Calculated properties

With r²SCAN, we obtain for TaFe2Pd9 [P4/mmm] a volume per atom of 14.7 Å^3/atom. With r2SCAN+rVV10, we obtain for K2Ba2O3 [C2/m] a volume per atom of 23.8 Å^3/atom. Calculations on FrCrVF6 [Imma] with r2SCAN+U yield a volume per atom of 16.0 Å^3/atom. With r²SCAN, we obtain for Lu2Ni2In [Cmmm] a volume per atom of 19.0 Å^3/atom. Calculations on K6PdAs2 [R-3m] with r2SCAN+rVV10 yield a volume per atom of 31.4 Å^3/atom. Calculations on HfZrTa2Sn2 [I4mm] with r²SCAN yield a volume per atom of 21.0 Å^3/atom. With r2SCAN+U, we obtain for CrP4O11 [P-1] a volume per atom of 13.1 Å^3/atom. With r²SCAN, we obtain for TaMn12 [Fmm2] a volume per atom of 13.8 Å^3/atom. With r²SCAN, we obtain for Sr2ScIr4Ge3 [P-4m2] a volume per atom of 19.3 Å^3/atom. Calculations on CoAsO4 [C2/m] with r2SCAN+U+rVV10 yield a volume per atom of 10.2 Å^3/atom. Calculations on CrPd14Ge [P4/mmm] with r²SCAN yield a volume per atom of 14.8 Å^3/atom. Calculations on Ag2Zn3Al [C2/m] with r²SCAN yield a volume per atom of 16.1 Å^3/atom. As measured, K2TaF7 (P21/c) has a volume of 15.84 Å³/atom (diffraction). Calculations on K2TaF7 [Pnma] with r²SCAN yield a volume per atom of 16.1 Å^3/atom. Calculations on Mg2Ag5Al5 [Pmmm] with r²SCAN yield a volume per atom of 18.3 Å^3/atom. Experimentally, C44H28 (P-1) has a volume of 9.19 Å³/atom (90 K, diffraction). With r2SCAN+rVV10, we obtain for C44H28 [P-1] a volume per atom of 9.4 Å^3/atom. Calculations on Fr4AuCl3 [Cmmm] with r2SCAN+rVV10 yield a volume per atom of 44.9 Å^3/atom. Calculations on C13H15CdI2N5 [P-1] with r2SCAN+rVV10 yield a volume per atom of 11.8 Å^3/atom. With r²SCAN, we obtain for Ti2Fe5SiB2 [P4/mbm] a volume per atom of 10.2 Å^3/atom. Calculations on CsHgPdF5 [Imma] with r²SCAN yield a volume per atom of 18.4 Å^3/atom. Calculations on CrNi14Ga [P4/mmm] with r²SCAN yield a volume per atom of 10.8 Å^3/atom. Calculations on SrNiGa6 [P4/mmm] with r²SCAN yield a volume per atom of 18.3 Å^3/atom. As measured, TiSb2 (I4/mcm) has a volume of 21.51 Å³/atom (293 K, diffraction). Calculations on TiSb2 [Pnma] with r²SCAN yield a volume per atom of 22.0 Å^3/atom. With r²SCAN, we obtain for LaMg2Pd9 [P4/mmm] a volume per atom of 16.4 Å^3/atom. With r2SCAN+rVV10, we obtain for GdYPBr2 [P3m1] a volume per atom of 27.3 Å^3/atom.